SnVS4, ultrathin sheet by DFT (PBEsol) => magnetic moment 0.12 μB/atom
AlInCO (space group No. 156) by MACE-MPA-0 (machine-learned potential) => B0 123 GPa
corundum-type In2S3, (0001) surface plane, 11.7 Å thick film by rSCAN => electron affinity (EA) 5.96 eV
vaesite (NiS2), (0 0 1) surface plane, 5.5 Å thick film by DFT (PBEsol) => vacuum work function 5.08 eV
Sn2SeTe (space group R-3m), (11-20) surface, 8.7 Å film by DFT (PBEsol) => ionization potential (IP) 4.54 eV
Mo3Ti3C2N4 (space group No. 156), substitutional O impurity at the N site (site 1 of 4), x_O = 25% by DFT (r2SCAN) => average DOS within approximately ±0.4 eV of the Fermi level 0.491 states/eV per atom
soluble anhydrite (CaSO4) (space group No. 180), neutral Ca vacancy defect, 36 atoms/cell by DFT (PBEsol) => total spin moment ms of the cell 2 Bohr magnetons, max. atomic spin moment ms 0.164 Bohr magnetons
SnSi3 (space group No. 51), (0 0 1) surface plane, 11.4 Å film with H-terminated surfaces by revPBE => average DOS within approximately ±0.2 eV of the Fermi level 0.038 states/eV per atom, γ (relative to bulk and molecular H2) 0.556 J m-2
wurtzite CdS (space group No. 186), (10-10) surface plane, 7.3 Å thick film by DFT (PBE) => surface energy σ 0.31 J m-2
B2 CsH, (1 1 0) surface plane, 5.4 Å thick film by DFT (PBE) => ionization potential (IP) 2.84 eV
MoWNb (space group No. 42), (0 1 0) surface plane, 11.3 Å thick film by PET-OMat-S (machine-learned potential) => surface energy σ 2.73 J m-2
GaInSSe (space group No. 186) by rev-vdW-DF2 => average volume per atom 25.8 Å3/atom
Ge5SiN8 (space group No. 6), neutral Ge vacancy defect (site 3 of 5), 28 atoms/cell by DFT (PBEsol) => total spin moment ms of the cell 4 Bohr magnetons, max. atomic spin moment ms 0.328 Bohr magnetons
SiC (space group No. 186), with +3.6% equibiaxial strain applied parallel to (0001) by PBE+D3 => calculated widest band gap in the vicinity of the Fermi level 1.958 eV, calculated energy gap between occupied and unoccupied states 1.958 eV; vs experimental value: unstrained SiC (4-layer polytype, P63mc): band gap = 3.27 eV (optical)
AlGa2As3 (space group No. 156), substitutional Fe impurity at the Ga site (site 1 of 2), on 1 of 8 sublattice sites by DFT (r2SCAN) => substitutional energy 1.70 eV
α-Zr, (11-20) surface plane, 4.8 Å thick film by DFT-LDA (remark: doubtful: it includes the strain energy of another functional's geometry) => surface energy σ 1.92 J m-2; vs experimental value: Zr (α (hcp), P63/mmc): mean surface energy = 1.9 J/m²
NiPtGe2 (space group No. 31), (1 0 0) surface plane, 5.3 Å thick film by DFT-LDA => average DOS within approximately ±0.4 eV of the Fermi level 0.507 states/eV per atom
Ni5Pd, (100)-oriented slab, roughly 8 Å in thickness, a {110} face of the cubic parent, outermost nickel substituted with cobalt by DFT (r2SCAN) => vacuum work function 4.36 eV
PdPtGeSi (space group No. 11), (0 1 0) surface plane, 7.2 Å thick film by DFT (PBE) (remark: doubtful: it includes the strain energy of another functional's geometry) => surface energy σ 1.24 J m-2
Mo4Ta (space group No. 69), (0 1 0) surface plane, 4.5 Å thick film by DFT (PBE) => average DOS within approximately ±0.2 eV of the Fermi level 1.094 states/eV per atom
Al2CuIr, (110)-oriented slab, thickness ≈ 8 Å, Ga substituted for the outermost Al by DFT (PBE) => average DOS within approximately ±0.2 eV of the Fermi level 0.447 states/eV per atom
Al5GaAs3P3 (space group No. 25) by DFT (PBE) => electron effective mass 0.30 m0
WCrNb5TiC4 (space group No. 6) by DFT (PBE) => average DOS within approximately ±0.4 eV of the Fermi level 0.512 states/eV per atom
Si3CGe2 (space group No. 156), (11-20) surface plane, 3.6 Å thick film by DFT (PBEsol) => mean nearest-neighbour (NN) spacing 2.084 Å, slab thickness d between the centres of the outermost atoms 2.806 Å, shortest interatomic contact 1.806 Å